Computed values

Within optB88-vdW, SnPtS₄ in P-3m1, No. 164 is found to have a volume of 21.2 Å³ per atom. ZrNbSi₂ in Pmmm, No. 47 was studied in r²SCAN, where its volume equals 16.9 Å³ per atom. Within PBE, Ir₅CoAl₆ in Cmmm, No. 65 is found to have a volume of 13.4 Å³ per atom. When unstrained MoN (P63mc) is measured, the volume is 10.01 Å³/atom (diffraction). WC-type MoN in P-6m2, No. 187 (+2.4% (0001) biaxial strain) was studied in LDA, where its volume equals 10.1 Å³ per atom. Sn₄Ge₉Pb₃ in P3m1, No. 156 was studied in r²SCAN, where its volume equals 29.1 Å³ per atom. ordered Ta₀.₅Nb₀.₅N in P3m1, No. 156 was studied in r²SCAN, where its volume equals 13.0 Å³ per atom. Within Stillinger-Weber (force field), Cd3Hg3S4Se2 in Cm (+0.8% uniaxial strain along [100]) is found to have a volume of 26.0 Å³ per atom. In the lab, ZrSi (Cmcm) shows a volume of 17.49 Å³/atom (diffraction). ZrSi in Cmmm, No. 65 (optimized from a Cmmm geometry) was studied in revPBE, where its volume equals 18.6 Å³ per atom. SnSb₂O₆ in R3, No. 146 was studied in SevenNet-l3i5 (machine-learned potential), where its volume equals 15.6 Å³ per atom. Eu₃GaO in Pm-3m, No. 221 (+3% uniaxial deformation along [111]) was studied in PBE, where its volume equals 24.6 Å³ per atom. Within PBE, Pb₃GeSn₂ in P3m1, No. 156 is found to have a volume of 37.6 Å³ per atom. In the lab, MnNi (P4/mmm) shows a volume of 11.89 Å³/atom (diffraction). MnNi in P-6m2, No. 187 was studied in LDA (remark: not the ground state; doubtful), where its volume equals 10.0 Å³ per atom. PbSnAs₂ in R3m, No. 160 (-0.8% (0001) biaxial strain) was studied in SevenNet-l3i5+D3(BJ) (machine-learned potential), where its volume equals 33.0 Å³ per atom. Within r²SCAN, Li2AuP in P63/mmc (+2.4% biaxial strain in the (0001) plane) is found to have a volume of 15.9 Å³ per atom. Within LDA, AlB₅N₆ in Cm, No. 8 (P = 4 GPa) is found to have a volume of 6.4 Å³ per atom. Within r²SCAN, Hf₂Zr₄C₃N₃ in Cm, No. 8 is found to have a volume of 12.4 Å³ per atom.